Simulation summary

## NaYTe4O10 (P42/nbc)
vdW-DF-cx results
computed direct band gap: 3.13 eV

## CuNb₃O₈ (P2₁/c)
PBE0 results
computed direct band gap: 2.90 eV
lab value: smallest direct gap 1.45 eV (powder, optical absorption edge)

## BaNiF4 (Cmc21)
HSE results
computed direct band gap: 6.23 eV

## tetragonal potassium hydrogen difluoride
HSEsol results
computed direct band gap: 9.35 eV

## CsYTe3O8 (R-3), on the r2SCAN structure
an optimally tuned hybrid with spin-orbit coupling results
computed direct band gap: 5.53 eV

## strontium bismuth niobate (Cmc2₁)
revPBE+D3 results
computed direct band gap: 2.55 eV
lab value: band gap 3.43 eV (powder, UV-visible absorption edge)

## manganese germanium diarsenide (I4̄2d), at the r2SCAN geometry
B3LYP results
computed direct band gap: 2.14 eV

## half-Heusler titanium cobalt antimonide
BEEF-vdW results
computed direct band gap: 1.67 eV

## Bi12SiO20 (I23)
r2SCANh results
computed direct band gap: 3.94 eV

## BaSn2S5 (Pccn)
B3LYP results
computed direct band gap: 2.85 eV

## Cu3SbSe3 (Pnma)
r2SCAN, corrected for spin-orbit coupling results
computed direct band gap: 0.86 eV

## cesium iodate (R3m)
HSE06+D3 results
computed direct band gap: 4.26 eV
lab value: band gap 4.2 eV (powder)

## K2CrO4 (Pnma)
GGA-PBEsol results
computed direct band gap: 3.02 eV

## Hg₃Se₂Br₂ (C2/m), using the r2SCAN-rVV10 relaxed structure
mTASK results
computed direct band gap: 2.72 eV
lab value: band gap 2.22 eV (direct)

## LiBaB₉O₁₅ (R3̄c), at the r2SCAN geometry
G0W0@r2SCAN results
computed direct band gap: 8.99 eV

## Tl₄PbTe₃ (I4/mcm), using the r2SCAN-rVV10 relaxed structure
HSE06 with spin-orbit coupling results
computed direct band gap: 0.12 eV
lab value: band gap 0.19 eV (tetragonal, single crystal, ellipsometry / UV-vis diffuse reflectance)

## magnesium bromide (P3̄m1)
revPBE+D3 results
computed direct band gap: 4.56 eV
lab value: band gap 8.2 eV

## hexaindium heptasulfide (P2₁/m), at the r2SCAN geometry
HSE06 with spin-orbit coupling results
computed direct band gap: 0.81 eV
lab value: band gap 0.64 eV (single crystal, electrical conductivity and Hall coefficient against temperature)

## mercury(I) chloride (I4/mmm), using the r2SCAN-rVV10 relaxed structure
PBE0 results
computed direct band gap: 4.60 eV

## TlPbI3 (Cmcm), on the r2SCAN+rVV10 structure
HSE results
computed direct band gap: 2.79 eV
lab value: band gap 2.3 eV

## RuIn3 (P42/mnm)
PBE+D3 results
computed direct band gap: 0.59 eV

## SnNb2O6 (C2/c), on the r2SCAN structure
evGW0 results
computed direct band gap: 3.42 eV

## RTP (rubidium titanyl phosphate)
HSEsol results
computed direct band gap: 4.93 eV
lab value: optical gap 3.44 eV (along a, polarized transmission)

## BaPd(IO3)4 (P1)
BLYP results
computed direct band gap: 1.84 eV
lab value: band gap 1.97 eV (UV-vis diffuse reflectance)

## matlockite-type bismuth oxide bromide
HSE06+D3 results
computed direct band gap: 3.30 eV
lab value: smallest direct gap 3.0 eV (293 K, optical absorption)

## corundum-type chromium(III) oxide, r2SCAN+U relaxed structure
G0W0@HSE06 results
computed direct band gap: 4.95 eV
lab value: Cr2O3 (corundum, R-3c): smallest direct gap 3.2 eV (film, 300 K, UV-Vis-IR absorption)

## antimony(III) oxide (Fd3̄m)
PBE0 results
computed direct band gap: 5.36 eV
lab value: Sb2O3 (orthorhombic, Pccn): optical gap 3.3 eV

## sodium trititanate (P2₁/m), at the r2SCAN geometry
an optimally tuned hybrid results
computed direct band gap: 5.61 eV
lab value: optical gap 3.7 eV (pristine, undoped, UV-vis diffuse reflectance)

## thallium arsenic selenide (R3m)
GGA-PBE results
computed direct band gap: 0.90 eV
lab value: band gap 1.3 eV

## cubic SrTiO3 (Pm-3m)
AM05 results
computed direct band gap: 2.18 eV
lab value: smallest direct gap 3.75 eV (cubic perovskite, Γ-Γ)

## manganese phosphorus triselenide (R3̄), using the r2SCAN-rVV10 relaxed structure
HISS results
computed direct band gap: 2.89 eV
lab value: band gap 2.27 eV (rhombohedral van der Waals layered, optical absorption)

## inyoite (CaB₃O₃(OH)₅·4H₂O)
revTPSS results
computed direct band gap: 5.50 eV